Simulation summary

arsenopyrite (iron sulfarsenide), (100) surface, t$_{film}$ = 10.4 Å | GGA-PBE (remark: doubtful) | ionisation energy 4.84 eV
SnBiSbTe$_4$, isolated sheet | revPBE | ionisation energy 5.03 eV
magnesium silicon nitride (MgSiN$_2$) [R3m], (11$\bar{2}$0) surface, t$_{film}$ = 9.3 Å | HSE06@PBE | ionisation energy 5.68 eV
rock-salt PbTe [Fm-3m], (001) surface, 12.9 Å film | vdW-DF-cx | ionisation energy 4.66 eV; vs measured: PbTe (Fm-3m): ionisation energy 5 eV (sum of gap and electron affinity)
lithium telluride (Li$_2$Te), (111) surface slab, ca. 11 Å thick, outermost lithium exchanged for copper | GGA-PBE | ionisation energy 4.98 eV
indium(I) chloride (InCl) [Cmcm], (100) surface, t$_{film}$ = 6.4 Å | DFT-LDA | ionisation energy 5.48 eV
rhombohedral molybdenum disulphide, isolated sheet, N = 2 layers | DFT-LDA (remark: doubtful) | ionisation energy 5.55 eV; vs measured: MoS2 (2H monolayer, P63/mmc): ionisation energy 6.02 eV (monolayer, UPS)
CuAlI$_4$ [C2/m], isolated sheet, layer count 1 | GGA-PBE | ionisation energy 4.23 eV
ScIn$_3$Te$_4$ (100) [I$\bar{4}$2m], t$_{film}$ = 12.4 Å | DFT-LDA | ionisation energy 5.21 eV
ordered Sc$_{0.5}$Al$_{0.5}$N (110) [P4/mmm], t$_{film}$ = 19.3 Å | DFT-LDA | ionisation energy 3.92 eV
lutetium niobate (LuNbO$_4$) [P2/c], (001) surface, t$_{film}$ = 5.2 Å | r²SCAN+rVV10 | ionisation energy 7.63 eV
platinum diselenide (PtSe$_2$), isolated sheet | LAK | ionisation energy 6.02 eV
SrSnN2 [P4/nmm], (100) surface, 8.0 Å film | TPSS | ionisation energy 3.64 eV
antifluorite sodium selenide (110), t$_{film}$ = 19.4 Å | GGA-PBEsol | ionisation energy 4.63 eV
alpha-rhodium sesquioxide (0001), t$_{film}$ = 9.2 Å | optB88-vdW | ionisation energy 5.19 eV
SnSi$_3$H, isolated sheet, outermost H replaced by F | DFT-LDA | ionisation energy 7.10 eV